Simulation summary

ilmenite-type MnNiO3 (R-3) by r2SCAN meta-GGA (remark: not the ground state) → computed band-gap energy 1.38 eV [observed: MnNiO3 (rhombohedral, R-3): band gap = 2.2 eV (nanostructure, UV-visible absorption)]
ZrSnS4 (P2/m), sheet, 2-layer by HSE06 hybrid DFT → computed direct gap Eg,dir 1.767 eV
PdSe2 (Pa-3), neutral Se vacancy, 24-atom cell by DFT (PBE) → density of states within about 0.4 eV of the Fermi energy 0.605 states/eV per atom
LuScGe2O7 (C2) by vdW-DF → harmonic mean of the directional hole effective masses 2.708 m0
ordered In0.8Ga0.2As0.4Sb0.6 (R3m), (11-20) facet, 4.5 Å thick film by DFT (PBE) → computed band-gap energy 1.21 eV
EuB6 (Pm-3m), neutral boron interstitial (B(i)), supercell size: 28 atoms, chemical potential limit: Eu-rich by r2SCAN+D4 → formation enthalpy 4.77 eV
Cu3Al4 (C2/m), gallium substitutional on aluminum (Ga(Al)) (next to 5 Al and 7 Cu), substituted fraction x = 1/20 by DFT (PBE) → substitution energy E_sub 0.19 eV
CaSi2, (11-20) film, thickness ≈ 8 Å, Sr substituted for the outermost Ca by DFT (PBEsol) → average nearest-neighbour interatomic distance 2.615 Å, thickness d from the bottommost to the topmost atom 6.465 Å, separation between a replacement atom and the closest atom in the rest of the thin film 3.232 Å
D022 VNi3, (100) facet, 5.3 Å thick film by DFT (PBE) → average nearest-neighbour interatomic distance 2.440 Å, height difference between the highest and lowest nuclei in the film 3.428 Å, minimum distance between any two atoms 2.434 Å
NaSc2AgO4 (C2/m), (010) facet, 6.4 Å thick film by DFT (PBEsol) → specific surface energy 1.20 J/m^2
ZrGe2Si3O12 (P1) by DFT (PBEsol) (remark: doubtful) → harmonic mean of the directional hole effective masses 8.006 m0
V2InC (P63/mmc), Cl substituting for C, under +1.5% of biaxial strain in the (0001) plane (on the ordered crystal's own axes), 25% Cl by DFT-LDA → density of states within about 0.4 eV of the Fermi energy 0.879 states/eV per atom, total spin magnetic moment of the cell 0.003 Bohr magnetons, largest on-site spin moment 0.001 Bohr magnetons
PtPdGe2 (Pmc21) by PET-OMat-S (machine-learned potential) (remark: without LO-TO splitting) → highest optical phonon frequency at Γ 233 cm^-1
ordered W0.5Mo0.5S2, sheet, at an in-plane biaxial strain of +1% by HSE06@PBE → ionisation energy 6.02 eV
W3S5Se (Cm), tantalum substitutional on tungsten (Ta(W)) (next to 5 S and 1 Se), substituted fraction x = 1/9 by PET-MAD-S 1.6+D3(BJ) (machine-learned potential) → substitution energy E_sub -1.10 eV
rutile TiO2 (P42/mnm), neutral vacancy on the titanium sublattice (V(Ti)), supercell size: 24 atoms, chemical potential limit: O-rich by DFT (PBEsol) → formation enthalpy 5.86 eV
WPtPd (Imm2) by r2SCAN meta-GGA (remark: doubtful: it includes the strain energy of another functional's geometry) → ΔEf -0.22 eV/atom
L12 AlCu3, (111) facet, 8.5 Å thick film by DFT (PBE) → specific surface energy 1.24 J/m^2
ZrSn2 (Fddd), (010) facet, 12.1 Å thick film by DFT-LDA → density of states within about 0.2 eV of the Fermi energy 0.576 states/eV per atom
ScPb2TaO6 (Amm2), indium substitutional on lead (In(Pb)), substituted fraction x = 1/8 by DFT (PBE) → total spin magnetic moment of the cell 1 Bohr magnetons, largest on-site spin moment 0.399 Bohr magnetons
C14 Laves phase CaLi2 (P63/mmc), (10-10) surface, 5.3 Å film by r2SCAN meta-GGA → specific surface energy 0.53 J/m^2
Cs2CaZnBr6 (Fm-3m) by HSE06@PBE → computed band-gap energy 3.66 eV
TiPdSi2 (Pmn21), (100) facet, 7.8 Å thick film by DFT-LDA → density of states within about 0.2 eV of the Fermi energy 0.475 states/eV per atom
Hf2TaC3 (Immm), (010) facet, 9.1 Å thick film by rev-vdW-DF2 → density of states within about 0.2 eV of the Fermi energy 0.207 states/eV per atom
Nb3Ga2 (P4/mbm), neutral vacancy on the niobium sublattice (V(Nb)) (6-fold site), 30-atom supercell by rSCAN → density of states within about 0.4 eV of the Fermi energy 0.499 states/eV per atom
ordered Cs0.75Rb1.25O (Cm) by HSE06 hybrid DFT → computed band-gap energy 1.44 eV
NbMoReS6 (Cm) by PET-MAD-S 1.6+D3(BJ) (machine-learned potential) → bulk modulus 52 GPa
ordered InAs0.25P0.75 (P-43m) by DFT-LDA → ΔEf -0.21 eV/atom
matlockite (PbFCl) (P4/nmm), (100) surface, 8.1 Å film by PBE+SOC → specific surface energy 0.16 J/m^2
YB6 (Pm-3m), (111) facet, 4.7 Å thick film by DFT-LDA → average nearest-neighbour interatomic distance 1.770 Å, height difference between the highest and lowest nuclei in the film 3.136 Å, minimum distance between any two atoms 1.606 Å
WIr, (100) film, thickness ≈ 11 Å, Rh substituted for the outermost Ir by DFT (PBEsol) → vacuum work function 4.94 eV
GaAlNAs (P3m1), neutral N vacancy (next to 1 Al), 36-atom cell by optB88-vdW → density of states within about 0.4 eV of the Fermi energy 0.179 states/eV per atom